W2TiReS8 in P3m1, +2% strain applied along the [11-20] axis by PBEsol → magnetic moment 0.03 μB per atom
Zr3Cu2Zn in Fd-3m, at 3 GPa by LDA → density of states within about 0.4 eV of the Fermi level 0.969 states/eV per atom
CaCdCo5Zn5 in P3m1 by PBEsol → calculated band gap 0.00 eV
Sn5Ge7 in P3, +3.6% shear deformation between [0001] and [11-20] by PBE → mean distance to the nearest neighbour 2.595 Å, shortest distance from Sn to its first shell of neighbours 2.626 Å, longest distance from Sn to its first shell of neighbours 2.817 Å
GeTiO4 in P312, +0.5% biaxial strain parallel to (0001) by PBEsol → energy relative to the unstrained cell -0.089 meV/atom, mean in-plane stress, positive in tension 0.091 GPa
Fe2P-type barium chloride by LDA → calculated smallest direct gap 4.247 eV
La2RuAlO6 in I4/m by MS2 → calculated band gap 0.00 eV
ZrSnS4, sheet by HSE06@PBE → ionization energy 7.20 eV
CaMn2Ga2 in I4/mmm by vdW-DF2 → density of states within about 0.2 eV of the Fermi level 0.834 states/eV per atom, spin polarisation near the Fermi level -54.42 %, largest spin moment on one atom 3.024 μB
HfZr3C2N2 in Cm, +1.5% biaxial strain parallel to (100) by PBE → density of states within about 0.2 eV of the Fermi level 0.265 states/eV per atom, energy relative to the unstrained cell 8.510 meV/atom, mean in-plane stress, positive in tension 7.241 GPa
Ba2CoGaO5 in Ima2 by PBE+U → volume 15.3 Å³ per atom
WAl2 in I4/mmm by PET-OMat-S (machine-learned potential) → volume 15.4 Å³ per atom
W2Ni in I4/mmm by PBEsol → density of states within about 0.2 eV of the Fermi level 1.345 states/eV per atom, mean Fermi velocity 2.112 10⁵ m/s
CdZnSi2O6 in C2/c by SevenNet-0 (machine-learned potential) → volume 11.8 Å³ per atom
Ca2OsGaO6 in Fm-3m by r2SCAN+D3(BJ) (remark: not the ground state) → largest spin moment on one atom 1.343 μB
La2ScAlO6 in P4/mmm by WC → electron effective mass 0.55 electron masses
hexagonal Ge2Sb2Te5 in P-3m1 by rev-vdW-DF2 → formation energy -0.11 eV per atom; vs observed: formation enthalpy -96.16 kJ/mol (layered tetradymite-like, 298 K, silver-saturated, extrapolated from 455-505 K, EMF of galvanic cells)
Rb6PbO5 in I4mm by PBE → density 4.933 g/cm³, mean distance to the nearest neighbour 2.533 Å, lattice constant a 8.945 Å, lattice constant c 6.731 Å, mean distance from the Rb site to its first shell of neighbours 2.928 Å
AgCuI2 in R-3m by GFN1-xTB (tight binding) → volume 26.5 Å³ per atom
InGaSb2 in Pmmn by RPBE → density of states within about 0.2 eV of the Fermi level 0.391 states/eV per atom
tin nitride in P31c by PBEsol (remark: without LO-TO splitting) → highest zone-center phonon 753 cm⁻¹
Pt2Si3C3Sn2 in P3m1 by optB88-vdW (remark: doubtful: it includes the strain energy of another functional's geometry) → formation energy 0.17 eV per atom
Al4Se3S in P3m1, using the Ga4Se3S cell parameters by HSE06 → calculated smallest direct gap 2.793 eV
SrMgTe2 in P4/mmm by MACE-MPA-0 (machine-learned potential) → volume 33.1 Å³ per atom
WMo in Cmmm, -1.5% biaxial strain parallel to (010) by LAK → volume 16.1 Å³ per atom
In2BAlN4 in Pm by PBEsol → calculated smallest direct gap 0.579 eV
3R-molybdenum disulfide in R3m by PBE0@PBE → calculated smallest direct gap 2.937 eV
cooperite (platinum(II) sulfide), -3% biaxial strain parallel to (100) by PBEsol → volume 17.7 Å³ per atom; vs observed: unstrained PtS (P42/mmc): volume 18.36 Å³/atom (diffraction)
Zn4SSeTe2 in Amm2 by PBEsol → volume 24.2 Å³ per atom
SbAlNP in P3m1 by PBEsol (remark: without LO-TO splitting) → highest zone-center phonon 607 cm⁻¹
body-centered cubic platinum by r²SCAN → volume 15.5 Å³ per atom; vs observed: Pt (Fm-3m): volume 15.09 Å³/atom (diffraction)
TaVO5 in I4mm by LDA+U → calculated smallest direct gap 0.212 eV